Calculated properties

WC predicts that Cu2 S4 Zn1 Zr1 in I-42m, tetragonal (-2.25% [001] uniaxial strain, lateral dimensions fixed) has a calculated direct gap E_g,dir of 1.142 eV.
SCAN gives Al2Ir in P4/mmm (remark: doubtful: it includes the strain energy of another functional's geometry) a ΔH_f of -0.8 eV/atom.
PBE gives CrFeCuIn in P4mm (at 2 GPa) (remark: not the ground state) a total magnetic moment per atom of 1.3 μ_B/atom.
LAK predicts that Al1 Lu2 O6 Sc1 in P4/mmm, tetragonal (remark: doubtful: it includes the strain energy of another functional's geometry) has a ΔH_f of -3.3 eV/atom.
r2SCAN predicts that Al1 In1 O3 in Pm-3m, cubic has an incompressibility of 209 GPa.
PBEsol predicts that Ba2 Bi1 S6 Ta1 in Fm-3m, cubic (under 8 GPa) has a volume of 24 Å³ per atom.
PBEsol predicts that Cr2 Ta1 in Fd-3m, cubic has a volume of 13 Å³ per atom. As measured, Cr2 Ta1 (P63/mmc) has a volume of 14.11 Å³/atom (diffraction).
PBE predicts that KCu2VSe4 in Ama2 (-1% biaxial strain in the (100) plane) has an orientationally averaged effective hole mass (harmonic average) of 0.912 m₀, an energy difference ΔE with respect to the unstrained lattice of 0.934 meV per atom and a mean in-plane stress (negative in compression) of -0.513 GPa.